Simulation summary

According to PET-MAD-S 1.6 (machine-learned potential), Zr3SiO8 (I-42m) has an average volume per atom of 10.8 A^3/atom.
According to OFR2, MgCd3Se4 (C2/m) has an average volume per atom of 21.9 A^3/atom.
According to DFT (r2SCAN), In2PAs (R3m) (+3% biaxial strain in the (0001) plane) has an average volume per atom of 28.3 A^3/atom.
According to mBEEF, Ti6HfNb2In3 (Cmmm) has an average volume per atom of 18.3 A^3/atom.
At the vdW-DF2 level, ordered Zr2CS0.5Se0.5 (P-6m2) shows an average volume per atom of 17.1 A^3/atom.
According to hybrid DFT (HSE06), TiRu5Si4 (P4/mmm) has an average volume per atom of 12.6 A^3/atom.
When SrHfF6 (P21/c) is measured, the volume is 15.94 Å³/atom (293 K, diffraction). At the mBEEF level, SrHfF6 (Fm-3m) shows an average volume per atom of 21.5 A^3/atom.
According to hybrid DFT (HSE06), In4SiO8 (C2/m) has an average volume per atom of 13.1 A^3/atom.
At the PET-OMat-S (machine-learned potential) level, Na2AcYTe3S (Pm) shows an average volume per atom of 33.3 A^3/atom.
According to DFT (PBEsol), BaSrPCl (R3m) has an average volume per atom of 31.4 A^3/atom.
According to DFT (PBEsol), Ni3S (Cmcm) (+4.5% biaxial strain in the (001) plane) has an average volume per atom of 11.3 A^3/atom.
According to rVV10, VN2S6 (R3) ((0001) biaxial strain, ε = +0.75%) has an average volume per atom of 18.1 A^3/atom.
At the DFT (r2SCAN) level, ordered Ta0.25Nb0.75NiGa (P-43m) shows an average volume per atom of 15.5 A^3/atom.
According to DFT (r2SCAN), Sr2HfZr2O8 (C2/m) has an average volume per atom of 15.3 A^3/atom.
At the DFT (r2SCAN) level, MgHgZnTe3 (Pmm2) shows an average volume per atom of 32.5 A^3/atom.
At the DFT (r2SCAN) level, TiAu4 (I4/m) (+1.5% [100] uniaxial strain) shows an average volume per atom of 17.0 A^3/atom.